With r²SCAN, we obtain for orthorhombic Pt5Fe3 (Ibam) a calculated energy gap of 0.0 eV.
With HSE06, we obtain for tetragonal Cu2SiO4 (I41/a) a calculated energy gap of 3.6 eV.
Calculations on Sn2VO4F (P-1) with r2SCAN+rVV10 yield a calculated energy gap of 0.0 eV.
Calculations on ZnSi2O5 (Cmme) with r2SCAN+rVV10 yield a calculated energy gap of 4.8 eV.
Calculations on orthorhombic AlAg5S4 (Ama2) with r2SCAN+rVV10 yield a calculated energy gap of 0.9 eV.
With r2SCANh, we obtain for rhombohedral AlGaO3 (R32) a calculated energy gap of 5.9 eV. Measurements on AlGaO3 (alloy, R-3c) find a band gap of 6.45 eV (film, XPS energy-loss onset).
Calculations on TiW2Al (Fm-3m) with r²SCAN yield a calculated energy gap of 0.0 eV.
Calculations on monoclinic Ta3Te5 (C2/m) with r²SCAN yield a calculated energy gap of 0.0 eV.
With HSE06, we obtain for NaAlGe2Se2 (R3m) a calculated energy gap of 0.0 eV.
Calculations on monoclinic SnCaSb2S6 (C2/c) with r²SCAN yield a calculated energy gap of 0.8 eV.
With r²SCAN, we obtain for orthorhombic MgSr3GeP4 (P212121) a calculated energy gap of 0.8 eV.
Calculations on rhombohedral Sb2TeS2 (R3m) with HSE06 yield a calculated energy gap of 1.1 eV.
With r²SCAN, we obtain for triclinic ZnSr3Sb3 (P-1) (spin polarisation off) a calculated energy gap of 0.2 eV.
With r²SCAN, we obtain for monoclinic Bi2SrSiO6 (P21/c) a calculated energy gap of 3.4 eV.
With r2SCAN+U, we obtain for rhombohedral MoAl3O6 (R3) a calculated energy gap of 4.5 eV.
With r2SCAN+rVV10, we obtain for Au2GeMoO6 (C2221) a calculated energy gap of 0.0 eV.
With r2SCAN+rVV10, we obtain for monoclinic MnCrAsF (P2/m) a calculated energy gap of 0.0 eV.
Calculations on trigonal Mn3P2S7 (P3m1) with r2SCAN+rVV10 yield a calculated energy gap of 0.8 eV.
Calculations on orthorhombic V2RuO7 (Fmmm) with r2SCAN+rVV10 yield a calculated energy gap of 0.7 eV.
Calculations on rock-salt TaC (Fm-3m) with r²SCAN yield a calculated energy gap of 0.0 eV.
Calculations on trigonal MgBaO2 (P3121) with r2SCAN+rVV10 yield a calculated energy gap of 3.7 eV.
Calculations on Y3Ni16P4Se14 (P-3) (no spin) with r2SCAN+rVV10 yield a calculated energy gap of 0.0 eV.
Calculations on monoclinic RhZnLa2Se6 (P21/c) with r2SCAN+rVV10 yield a calculated energy gap of 0.9 eV.
Calculations on CdMoS2 (P-6m2) with HSE06 yield a calculated energy gap of 0.0 eV.
Calculations on Zn3Sb2 (P42/nmc) (no spin) with r2SCAN+rVV10 yield a calculated energy gap of 0.0 eV.
Calculations on triclinic Tl2Sb2SeS3 (P-1) with G0W0 with spin-orbit coupling yield a calculated energy gap of 0.8 eV.
Calculations on monoclinic Ni3Si2 (P21/m) with r²SCAN yield a calculated energy gap of 0.0 eV.
With HSE06, we obtain for triclinic Sn4YCsS10 (P-1) a calculated energy gap of 2.5 eV.
With r²SCAN, we obtain for SrInRhO4 (P21/c) a calculated energy gap of 1.6 eV.
Calculations on rhombohedral Fe2FrCl7 (R-3m) with r2SCAN+U yield a calculated energy gap of 0.2 eV.
Calculations on monoclinic Cu2W5V3 (P21/m) with r²SCAN yield a calculated energy gap of 0.0 eV.
With HSE06, we obtain for rhombohedral lanthanum aluminium oxide (R-3c) a calculated energy gap of 5.3 eV. Measurements on it find a band gap of 5.6 eV (single crystal, optical measurement).